Calculated properties

crystal; symmetry; case; method; remark; computed min. direct gap [eV]; experimental value
ε-MoO₃; -; ε = +1% along [010], all other strain components zero; LDA; -; 2.147; MoO3 (orthorhombic alpha-MoO3, Pnma): smallest direct gap 3.2 eV (nanostructure, diffuse reflectance spectroscopy)
HfPb₂GeSi₂N₈; Cm, monoclinic; -; optB88-vdW; doubtful: the gap is so narrow that the bands may be crossed or inverted; 0.095; -
TiSn2S3Se3; -; sheet; PBE; doubtful: the gap is so narrow that the bands may be crossed or inverted; 0.595; -
MgGeO₃; R3̄, rhombohedral; at the lattice parameters of MgSiO₃; HSE06@PBE; -; 6.667; unstrained MgGeO3 (Pbca): optical gap 5.68 eV (polycrystal, 295 K, diffuse reflectance)
cubic TiSrO₃; -; -; GW (G₀W₀@PBE); -; 3.548; smallest direct gap 3.75 eV (cubic perovskite)
ZrHfSi₂O₈; I4̄m2, tetragonal; +1% (110) biaxial strain; PBE; -; 4.978; -
wurtzite InP; P6₃mc, hexagonal; -; PBE+D3(BJ); -; 0.600; InP (P63mc): band gap 1.42 eV (nanostructure, 300 K, photoluminescence)
Rb4Br3Cl; Pm-3m; -; HSEsol; -; 5.384; -